DFT results

compound, symmetry, functional, cell volume per atom [A^3/atom], experiment
lawsonite (CaAl₂Si₂O₇(OH)₂·H₂O), Cmcm, HSE06+D3, 8.7, "volume 8.89 Å³/atom (296 K, diffraction)"
PtHg2, P4/mmm, PBE0, 22.3, volume 21.33 Å³/atom (diffraction)
Zr2Ga, I4/mcm, r2SCAN+rVV10, 20.2, volume 20.39 Å³/atom (diffraction)
AlB2-type YB2, P6/mmm, r2SCAN0, 12.1, volume 12.12 Å³/atom (diffraction)
wurtz-stannite AgCd₂GaS₄, -, DFT-PBEsol, 22.8, "volume 23.30 Å³/atom (293 K, diffraction)"
AuTeI, P2₁/c, MS2, 34.5, volume 32.36 Å³/atom (diffraction)
orthorhombic lithium borohydride, -, DFT (r2SCAN), 8.6, -
chalcopyrite zinc tin arsenide, -, DFT-PBE, 26.3, volume 25.04 Å³/atom (diffraction)